Calculated properties

- tetragonal ordered Mg₀.₂Hg₀.₈S [I4̄], -3% [110] uniaxial strain: r2SCAN E(ε) − E(0) 2.428 meV per atom, axial stress under uniaxial loading (tensile positive) -0.950 GPa
- cubic double perovskite Ba₂MgWO₆, -0.8% equibiaxial strain in (001): PBEsol E(ε) − E(0) 1.481 meV per atom, mean in-plane stress (negative in compression) -2.023 GPa
- trigonal PbCdI₄ [P3m1]: revPBE+D3(BJ) electron effective mass 0.50 m₀
- tetragonal Sr₂ZrNbO₆ [P4/mmm]: LDA (remark: doubtful: it includes the strain energy of another functional's geometry) formation energy per atom -3.40 eV atom⁻¹
- orthorhombic AgNS₂ [Imm2]: PBE+D3(BJ) formation energy per atom 0.43 eV atom⁻¹
- Sr2HfZrO6 [P4/mmm]: PBEsol a 4.114 Å, cell parameter along the c axis 8.231 Å, ρ 6.447 g/cm³, average nearest-neighbour interatomic distance 2.222 Å, minimum first-shell coordination distance d_min of Hf 2.044 Å, d_max from Hf to its first coordination shell 2.057 Å
- HfZrO4 [P21/m]: PBEsol (remark: doubtful) hole eff. mass (directional harmonic avg.) 1.835 m₀
- Hf4InAlC2 [P-6m2]: PET-OMat-S (machine-learned potential) volume per atom 17.2 Å³ per atom
- WRu3 [Pm-3m], on the lattice of NbRu3: PBEsol C44 228.6 GPa, ν_VRH 0.260, longitudinal sound velocity v_l (polycrystalline) 6.156 km s⁻¹, polycrystalline transverse sound velocity 3.508 km s⁻¹, Θ_D (elastic) 478.6 K
- trigonal SrHfS₃ [P3m1]: PBEsol electron effective mass 0.78 m₀
- CdCu3SnSiO8 [R3m], -3% biaxial strain in the (0001) plane: PBEsol highest spin magnetic moment among all atomic sites 0.595 Bohr magnetons, E(ε) − E(0) 11.63 meV per atom, mean in-plane stress (negative in compression) -5.673 GPa
- monoclinic Au₂PdIn₃Sn₆ [Cm]: PBEsol a 23.66 Å, lattice parameter b 4.346 Å, cell parameter along the c axis 5.805 Å, ρ 8.664 g/cm³, average nearest-neighbour interatomic distance 2.801 Å, conventional unit-cell parameter β 90.44 °
- orthorhombic ordered Ge₀.₅Si₀.₅O₂ [Imm2], 5 GPa: HSE06@PBE calculated VBM–CBM gap 6.23 eV
- Sc₂Te₃, atomically thin sheet, +2% uniaxial strain along the shortest lattice vector: PBE IP 5.32 eV
- Li2ZnOSe [P4/mmm]: PBE (remark: doubtful: the gap is so narrow that the bands may be inverted) hole eff. mass (directional harmonic avg.) 0.323 m₀
- elpasolite Rb₂NaYF₆ [Fm3̄m]: GW (G₀W₀@PBE) calculated direct gap E_g,dir 9.959 eV
- tetragonal MgTiO₃ [P4mm]: GW (G₀W₀@PBE) calculated VBM–CBM gap 4.48 eV [expt.: MgTiO3 (R-3): band gap = 3.7 eV (298 K)]
- CdZn5O6 [Cm], -1.5% biaxial strain in the (010) plane: PBE calculated direct gap E_g,dir 0.462 eV
- ZrGe3O8 [C2/m]: PBEsol hole eff. mass (directional harmonic avg.) 1.518 m₀
- monoclinic ordered Ga₀.₇₅Al₀.₂₅As [Cm], +1% equibiaxial strain in (001): PBEsol E(ε) − E(0) 1.831 meV per atom, mean in-plane stress (negative in compression) 1.276 GPa
- hexagonal AgInPb₂ [P6̄m2]: r2SCAN ρ 9.382 g/cm³, average nearest-neighbour interatomic distance 2.921 Å, a 4.764 Å, cell parameter along the c axis 11.47 Å, average of the 6 shortest interatomic distances from the Pb site 3.105 Å
- monoclinic MnCoSb₄ [P2/m], -1% [100] uniaxial strain: PBEsol D(E) averaged from about 0.2 eV below to about 0.2 eV above E_F 0.485 states/eV per atom, electron spin polarization in an energy window around E_F -35.86 %, highest spin magnetic moment among all atomic sites 2.106 Bohr magnetons, E(ε) − E(0) 0.528 meV per atom, axial stress under uniaxial loading (tensile positive) -0.888 GPa
- orthorhombic Fe₂Co₂Al₂O₉ [Pbam]: PBE+U highest spin magnetic moment among all atomic sites 4.200 Bohr magnetons
- monoclinic Nb₂O₅ [P2/m], -3% [010] uniaxial strain: r2SCAN volume per atom 13.5 Å³ per atom [expt.: unstrained Nb2O5 (C2/c): volume = 11.91 Å³/atom (diffraction)]